DFT results

compound; symmetry; system; experiment; method; remark; result
Sc3NiCu2; P4/mmm; -; -; optB88-vdW; -; volume per atom 16.6 Å3/atom
InGaB2Sb4; Amm2; -; -; PET-OMat-S (machine-learned potential); -; heat of formation 0.33 eV per atom
RuCoNiAl3; P4mm; -; -; LAK; -; density of states within about 0.2 eV of the Fermi energy 0.317 states/eV per atom
HfVW; P3m1; -; -; r²SCAN; -; "ab-plane electron-phonon resistivity at 300 K 53.38 μΩ-cm; phonon-limited electrical resistivity ρc at 300 K 27.38 μΩ-cm; EPC constant λ 0.855; 300 K electron mean free path 2.893 nm"
Ba4Cd2BiAsSb2; Pm; -; -; r²SCAN+rVV10+SOC; doubtful: it includes the strain energy of another functional's geometry; heat of formation -1.00 eV per atom
MoN; P63/mmc; -; -; r²SCAN; -; frequency of the lowest Γ-point optical mode (negative values denote imaginary frequencies) 113.1 cm-1
Sr2Ca4TeSe5; C2; -; -; rev-vdW-DF2; doubtful: it includes the strain energy of another functional's geometry; heat of formation -2.04 eV per atom
LaInO3; P63/mmc; -3% uniaxial strain along [11-20]; unstrained LaInO3 (Pnma): volume 13.97 Å³/atom (295 K, diffraction); r²SCAN+SOC; -; volume per atom 15.6 Å3/atom
MgBeGe2As3P; P1; -; -; HSE06; -; theoretical bandgap energy 1.33 eV
VRh; Pm-3m; -; -; r²SCAN; -; "density of states within about 0.2 eV of the Fermi energy 1.138 states/eV per atom; mean Fermi velocity ⟨vF⟩ 3.317 10⁵ m/s; spin polarization near EF 76.74 %; largest local spin magnetic moment μ_spin 1.588 μB"
Fr2BaSrF6; Fm-3m; biaxial ε∥ = +1%, (111) plane; -; r²SCAN; -; theoretical minimum direct band gap 6.289 eV
VRuP; F-43m; -; -; PBEsol; -; volume per atom 14.5 Å3/atom
zinc-blende CdSe; F-43m; +3% biaxial (111) strain at constant perpendicular cell length; -; PBEsol; -; "ΔE vs. the undeformed cell 16.73 meV per atom; mean in-plane normal stress in the tension-positive convention 3.123 GPa"
Rb3CdH5; I4/mcm; +0.8% biaxial strain in the (001) plane; -; r²SCAN; -; static k value 8.4
MgZn3Se3Te; Amm2; -; -; r²SCAN; -; heat of formation -0.92 eV per atom
LuCu4In; F-43m; -; -; OFR2; -; density of states within about 0.2 eV of the Fermi energy 0.108 states/eV per atom
Al2SiSe; I-42d; lattice parameters set to Al2SiTe values; -; PBEsol; -; theoretical minimum direct band gap 1.235 eV
In3PAsSb; Cm; -; -; r²SCAN; without LO-TO splitting; highest-frequency Γ mode without LO–TO splitting 306 cm-1
In4GaP3Sb2; R3m; +1.6% biaxial (11-20) strain at constant perpendicular cell length; -; PBEsol; without LO-TO splitting; highest-frequency Γ mode without LO–TO splitting 299 cm-1
PdGe; P213; -; PdGe (Pnma): volume 15.75 Å³/atom (diffraction); PBEsol; -; volume per atom 15.4 Å3/atom
IrSF; P3m1; -; -; SCAN; -; theoretical bandgap energy 1.75 eV
MgZn2Te3; P3m1; -; -; PBEsol; -; "frequency of the lowest Γ-point optical mode (negative values denote imaginary frequencies) 33.86 cm-1; direction-averaged lattice contribution to the thermal conductivity at 300 K 9.573 W/mK; lattice thermal conductivity perpendicular to the c axis at 300 K 10.26 W/mK; isotropic average of the lattice thermal conductivity tensor at 300 K in the absence of isotopic disorder 9.850 W/mK"
tetragonal WO3; P4/ncc; -; -; HSE06; without LO-TO splitting; highest-frequency Γ mode without LO–TO splitting 1110 cm-1
Sc4PAsBi2; P2/m; P = 1.5 GPa; -; r²SCAN; -; "maximum distance from Sc to its first-shell neighbors 2.982 angstrom; volume strain εV -1.817 %"
LiHf2N3; P-3m1; -; -; PBEsol; -; heat of formation -1.68 eV per atom
Ca6SiGeO2; Fm-3m; -; -; PBEsol; -; B0 64 GPa
Rb2LiYI6; Fm-3m; -; -; DSH; -; theoretical bandgap energy 5.34 eV
Ba5P4; Cmce; +1.5% biaxial strain in the (001) plane; unstrained Ba5P4 (Pnma): volume 32.10 Å³/atom (diffraction); vdW-DF2; -; volume per atom 35.8 Å3/atom
B2 ScCu; -; -; -; PBEsol; doubtful: differences from other cells or methods may come from unequal k-meshes, smearings or other settings; "mean linear thermal expansivity at 300 K 13.29 ppm/°C; thermodynamic Grüneisen parameter γth at 300 K 1.607"
LiSr2AsO; P4/mmm; -; -; SCAN; doubtful: the gap is so narrow that the bands may be inverted; hole conductivity effective mass (directional harmonic mean) 0.183 m_e
MgCd3Zr4Zn4; I4mm; -; -; r²SCAN; -; volume per atom 19.4 Å3/atom
PdAu2Sn4; R-3m; +3% uniaxial strain along [0001]; -; PBEsol; -; frequency of the lowest Γ-point optical mode (negative values denote imaginary frequencies) 27.78 cm-1